DFT results

Mo2SSe2Te, As_Se center (site 2 of 2) in a sheet, sublattice concentration 1/12 by DFT-LDA (remark: doubtful) => workfunction 5.0 eV
Ti3Nb2Ru5 in P4/mmm, (101) surface, 9.0 Å film by r2SCAN+SOC => workfunction 3.9 eV
Ca3IrAl3Si2, (10-10) thin film, slab thickness of about 12 Å, indexed in the ordered cell, Ca atoms nearest the surface replaced with Ba by DFT (PBEsol) => workfunction 2.2 eV
Mg2Y3Ag (110) surface in #123, 7.8 Å slab by BLYP => workfunction 2.4 eV
nickel (110) surface, 7.3 Å slab by DFT (PBEsol) => workfunction 4.6 eV [experiment: work function = 5.04 eV (fcc, single crystal, (110) face, photoemission)]
Cs2RbNbOF5 in I4mm, (100) surface, 6.6 Å film by DFT (r2SCAN) => workfunction 1.9 eV
MgZr2, (10-11) thin film, thickness t ≈ 14 Å by DFT-LDA => workfunction 4.0 eV
VCr8 (110) surface in #139, 12.0 Å slab by rMS-RPBEl => workfunction 4.6 eV
MgPb2SSe2 in Imm2, (100) surface, 10.2 Å film by DFT-LDA => workfunction 4.3 eV
FeAuZn (001) surface in #129, 9.5 Å slab by DFT (r2SCAN) => workfunction 4.6 eV
ZrV4Ru5 in P4/mmm, (110) surface, 4.2 Å film by DFT (r2SCAN) => workfunction 4.5 eV
FeCo4Ni8 (100) surface in #12, 7.8 Å slab by AM05 => workfunction 3.9 eV
Au2Cu3InSn6 (10-10) surface in #164, 7.4 Å slab by hybrid DFT (HSE06) => workfunction 4.5 eV
Ca3Pd2Au in P4/mmm, (110) surface, 9.9 Å film by DFT-LDA => workfunction 3.2 eV
W2Ga2Al7, (010) thin film, slab thickness of about 12 Å, indexed in the ordered cell, Ga atoms nearest the surface replaced with In by DFT (PBEsol) => workfunction 4.3 eV
Hf2BN (001) surface in #63, 9.5 Å slab by r2SCAN+SOC => workfunction 3.6 eV
Pt4Ag (10-11) surface in #166, 9.5 Å slab by DFT (PBEsol) => workfunction 5.4 eV
HfTi7N4 (010) surface in #44, 6.9 Å slab by DFT (PBEsol) => workfunction 3.6 eV
ruthenium metal (0001) surface in #166, 4.3 Å slab by HISS => workfunction 5.3 eV [experiment: Ru (P63/mmc): work function = 5.4 eV ((0001) face)]
CaRhNiSi2 in I-4m2, (100) surface, 4.0 Å film by hybrid DFT (HSE06) => workfunction 4.0 eV
Ca3Mg2Zn2, (100) thin film, slab thickness of about 11 Å, indexed in the ordered cell, Mg atoms nearest the surface replaced with In by hybrid DFT (HSE06) => workfunction 3.5 eV
Sc5SiTe4 (100) surface in #87, 9.1 Å slab by r2SCAN+D3(BJ)-ATM => workfunction 3.3 eV
Sm-type metallic lithium (0001) surface, 5.0 Å slab by DFT (PBEsol) => workfunction 3.4 eV [experiment: Li (Im-3m): work function = 2.93 eV (polycrystal, field emission)]
Hf3Ti3GeSi2 (10-10) surface in #189, 6.0 Å slab by DFT (PBEsol) => workfunction 4.0 eV